Simulation summary

crystal	space group	system	theory	remark	result	expt.
silicon-II	-	-	GFN1-xTB (tight binding)	-	V/N 17 A^3/atom	Si (Fd-3m): volume 20.02 Å³/atom (300 K, diffraction)
AlInCu2S4	I-4	under biaxial strain of -2% in the (001) plane	DFT (PBE)	-	V/N 20 A^3/atom	-
tetragonal rutile tin dioxide	-	under biaxial strain of +2% in the (001) plane	rigid-ion Morse (force field)	-	strain energy Es 11.71 meV per atom; mean in-plane stress (negative in compression) 7.596 GPa	-
InBSb2	P-4m2	under biaxial strain of -2% in the (001) plane	PET-OMAD-S (machine-learned potential)	-	softest optical mode frequency at q = 0 (negative if unstable) 75.94 cm⁻¹	-
CuAgO	Cmme	uniaxial strain ∥ [001]: +2.4%	DFT (PBE)	doubtful	σ_uniaxial (tensile > 0) 0.265 GPa	-
silver aluminate	Pna21	under 8 GPa	HSE06 hybrid DFT	-	theoretical bandgap energy 2.5 eV	AgAlO2 (Pna21) at ambient pressure: band gap 2.95 eV (powder)
3C-silicon carbide	-	+3% strain along [110], no Poisson relaxation	DFT (PBE)	-	strain energy Es 13.71 meV per atom; σ_uniaxial (tensile > 0) 13.63 GPa	-
FeSc5N6	P-3m1	-	DFT-LDA	-	largest local magnetic moment (spin contribution) 0.916 Bohr magnetons	-
Hg2SeTe	C2/m	-	DFT-LDA	-	density of states N(E) averaged over approximately EF ± 0.2 eV 0.430 states/eV per atom	-
Zn5SSe2Te2	Imm2	uniaxial strain ∥ [100]: -2.4%	Stillinger-Weber (force field)	-	V/N 24 A^3/atom	-
InScY2N4	R-3m	-	WC	-	effective mass of electrons 0.40 m₀	-
Ga4Cr	Immm	-	MACE-MPA-0 (machine-learned potential)	not the ground state	softest optical mode frequency at q = 0 (negative if unstable) -38.42 cm⁻¹	-
Cd5MgS3Se3	P3m1	-	r2SCAN meta-GGA	-	mh* (harmonic average over directions) 0.377 m₀	-
strontium zirconate	Cmcm	-	PET-OMat-S+D3(BJ) (machine-learned potential)	-	V/N 14 A^3/atom	SrZrO3 (Pnma): volume 13.79 Å³/atom (diffraction)
Cr2CuK3O8	P-3m1	-	DFT (PBEsol)	-	ρ_calc 3.418 g/cc; average nearest-neighbor distance ⟨dNN⟩ 1.911 Å; lattice parameter a 5.614 Å; lattice parameter c 7.348 Å; average of the 6 shortest interatomic distances from the Cu site 2.124 Å	-
Ge4SSe7	C2	-	DFT (PBE)	-	effective mass of electrons 1.58 m₀	-
LuScSi2O7	C2	-	SevenNet-0 (machine-learned potential)	-	V/N 12 A^3/atom	-
TiZrN2Cl2	Pmm2	-	PBE+D3(BJ)	-	softest optical mode frequency at q = 0 (negative if unstable) 78.14 cm⁻¹	-
W5Mo2	Fmmm	+2.25% biaxial strain in the (100) plane	revPBE	-	density of states N(E) averaged over approximately EF ± 0.2 eV 0.517 states/eV per atom	-
HfW2TiO8	Cmm2	+0.75% biaxial strain in the (001) plane	DFT-LDA	-	density of states N(E) averaged over approximately EF ± 0.4 eV 0.438 states/eV per atom	-
PtTiSi2	Pmn21	under biaxial strain of -2% in the (100) plane	DFT (PBE)	-	density of states N(E) averaged over approximately EF ± 0.2 eV 0.464 states/eV per atom; strain energy Es 7.531 meV per atom; mean in-plane stress (negative in compression) -4.193 GPa	-
ZnCdTe2	R3m	-	DFT (PBE)	-	V/N 33 A^3/atom	-
PtIn2	Fm-3m	-	r2SCAN meta-GGA	-	density of states N(E) averaged over approximately EF ± 0.2 eV 0.376 states/eV per atom; mean Fermi velocity ⟨vF⟩ 11.64 10⁵ m/s	-
ZrSiO4	P4/mmm	-	DFT (PBEsol)	-	formation energy -2.5 eV/atom	ZrSiO4 (zircon, I41/amd): formation enthalpy -2034.2 kJ/mol (298.15 K)
Sn2Al2MnRe	P-4m2	-	DFT (PBEsol)	-	density of states N(E) averaged over approximately EF ± 0.2 eV 0.353 states/eV per atom; spin polarization ratio near the Fermi energy -31.05 %; largest local magnetic moment (spin contribution) 2.646 Bohr magnetons	-
tungsten digermanide	I4/mmm	-	DFT (PBE)	-	density of states N(E) averaged over approximately EF ± 0.2 eV 0.278 states/eV per atom; mean Fermi velocity ⟨vF⟩ 4.625 10⁵ m/s	-
Eu14Ga3As9P3	R3	-	PBE+U	-	total magnetic moment per atom 3.3 μB/atom	-
Cs2KAgF6	Fm-3m	-	LDA+SOC	-	density of states N(E) averaged over approximately EF ± 0.2 eV 1.031 states/eV per atom	-
In6Se5S	-	sheet, +2% uniaxial strain along a shortest lattice vector, other dimensions held	PBE+D3(BJ)	doubtful	ionization energy 5.7 eV	-
cubic Sn3Y	-	-	r2SCAN meta-GGA	-	density of states N(E) averaged over approximately EF ± 0.2 eV 0.521 states/eV per atom; Hill shear modulus 17.79 GPa; polycrystalline Young's modulus (Hill) 48.76 GPa; C11 74.40 GPa; C12 57.09 GPa; C44 28.69 GPa	-
Ti4CN3	Pmmm	under 9 GPa	DFT (PBEsol)	-	maximum first-shell C–neighbour separation r_max 2.107 Å; volume change -2.856 %	-
InYBa2Se5	Cmc21	-	DFT (PBE)	-	effective mass of electrons 0.22 m₀	-